Calculated properties

With DFT-HSE06, we obtain for CsPdO6Br (P312) (+1.5% biaxial strain in the (11-20) plane) a volume per atom of 16.7 Å³ per atom.
With DFT-r2SCAN, we obtain for Sc2Cu4SiGeC2 (No. 38) a volume per atom of 13.4 Å³ per atom.
Calculations on NiO (No. 225) (spins alternating (001) planes) with DFT-PBEsol yield a volume per atom of 8.6 Å³ per atom. Measurements on NiO (Fm-3m) find a volume of 9.11 Å³/atom (diffraction).
Calculations on fluorite NpO2 with DFT-PBEsol yield a νH of 0.316, a vL (polycrystal) of 5.389 km/s, a shear sound speed (polycrystalline) of 2.793 km/s and a ΘD (elastic) of 400.5 K.